Computed values

Within DFT-PBEsol, Ag2 Al1 Mn2 S6 in C2/m is found to have a magnetic moment of 0.5 μB/atom.
A (100) film of CrCo5 (about 7 Å thick ({110} on the underlying cubic axes), with Mn for the outermost Co) was studied in DFT-r2SCAN (remark: doubtful), where its magnetic moment equals 1.6 μB/atom.
Within rev-vdW-DF2, Br2 Ce2 Ge1 in P-3m1 is found to have a magnetic moment of 0.4 μB/atom.
Fe1 Mn1 Ni3 Pd2 Pt1 in Pm was studied in r2SCAN+rVV10, where its magnetic moment equals 1.3 μB/atom.
Experimentally, Ge1 Mn3 (D0_22, I4/mmm) has a saturation moment per atom of 0.23 μB (298 K, composition Mn3.4Ge). Ge1 Mn3 in R-3m was studied in DFT-r2SCAN, where its magnetic moment equals 2.3 μB/atom.
Within HISS, a slab model of the (10-10) surface of Co1 Cu1 Ru1 (~9 Å thick, outermost Cu replaced by Ni) is found to have a magnetic moment of 1.2 μB/atom.
Experimentally, CrNiP (Pnma) has a saturation moment per atom of 0.272 μB (polycrystal, 4.2 K, SQUID magnetometry). Within optPBE-vdW, CrNiP in Pnma (remark: not the ground state) is found to have a magnetic moment of 0.4 μB/atom.
Within DFT-PBEsol, a slab model of the (100) surface of Ca2 Cu1 Fe1 O3 S1 (roughly 8 angstroms thick) is found to have a magnetic moment of 0.5 μB/atom.
An isolated sheet of F6 Fe1 Y1 in C2/m (layer number N = 1) was studied in DFT-HSE06, where its magnetic moment equals 0.6 μB/atom.
Fe4 Mg1 Mn2 N2 Zn1 in I4/mmm was studied in DFT-HSE06, where its magnetic moment equals 1.7 μB/atom.
Within HSEsol, the (100) surface of CuTa2O6 in P-1 (14.6 Å film) (remark: not the ground state) is found to have a magnetic moment of 0.1 μB/atom.
Ba3ZnNi2O6 in C2 was studied in OFR2, where its magnetic moment equals 0.3 μB/atom.
Co2 Fe5 Mn1 in Cmm2 was studied in DFT-r2SCAN, where its magnetic moment equals 2.6 μB/atom.
A (110) slab of Ge1 Mn2 Ta1 in Fm-3m (thickness t = 8.3 Å) was studied in DFT-r2SCAN, where its magnetic moment equals 1.4 μB/atom.
A slab model of the (110) surface of F6 Sr1 Ti1 (thickness ≈ 9 Å, indices referred to the ordered cell, H substituted for the outermost F) was studied in DFT-r2SCAN, where its magnetic moment equals 0.0 μB/atom.
When Gd1 Ru1 Si1 (P4/nmm) is measured, the saturation moment per atom is 2.3 μB (CeFeSi type, 4 K, approximate, field-oriented free powder, magnetometry). Within DFT-r2SCAN, Gd1 Ru1 Si1 in P4/nmm is found to have a magnetic moment of 2.6 μB/atom.